{"compound": "alpha-NiS", "space_group": "P63/mmc", "method": "HSE06", "calculated energy gap [eV]": 2.2, "measured": "band gap 0.15 eV (hexagonal NiAs-type, low-temperature phase, single crystal, optical reflectivity)"}
{"compound": "tetragonal Li-Ga-Al compound LiGa2Al(311)", "space_group": "P4/mmm", "method": "r2SCAN", "WF [eV]": 4.1}
{"compound": "triclinic lutetium zirconium oxide Lu2Zr3O9", "space_group": "P-1", "method": "HSE06", "calculated energy gap [eV]": 5.2}
{"compound": "Mg3Ta6O11", "space_group": "P-3m1", "system": "temperature: 300", "method": "r2SCAN", "lattice thermal conductivity along the most conductive direction at 300 K (BTE, r2SCAN) [W/m-K]": 18.68, "mean κ_lat at 300 K with no phonon–isotope scattering (r2SCAN phonon BTE) [W/m-K]": 17.09, "relative weight of four-phonon processes in the scattering of heat-conducting phonons at 300 K (r2SCAN Boltzmann transport) [%]": 1.6, "MFP below which phonons contribute 50% of κ_lat at 300 K (r²SCAN, BTE) [nm]": 137.3, "lattice thermal conductivity along the a axis at 300 K from the Boltzmann transport equation with r2SCAN [W/m-K]": 18.68, "b-axis lattice thermal conductivity at 300 K from the Boltzmann transport equation with r2SCAN [W/m-K]": 18.68}
{"compound": "rhombohedral In2AsTe", "space_group": "R-3m", "method": "r2SCAN", "mass density [g/cc]": 6.86, "formation energy with respect to competing phases [meV per atom]": 122, "cohesive energy per atom [eV per atom]": 2.80, "density of states at the Fermi level [per eV per atom]": 0.20}
{"compound": "trigonal Ga2Si2As2TeSe", "space_group": "P3m1", "method": "vdW-DF3-opt2", "magnetic moment per atom [μB/atom]": 0.0}
{"compound": "monoclinic nickel platinum oxide NiPtO3", "space_group": "P21/c", "method": "r²SCAN+U", "V/N [Å3/atom]": 10}
{"compound": "infinite-layer SrCuO2", "space_group": "P4/mmm", "method": "r²SCAN+U", "mass density [g/cc]": 5.76, "formation energy with respect to competing phases [meV per atom]": 11, "measured": "SrCuO2 (Cmcm): density 5.32 g/cm³ (single crystal, X-ray density)"}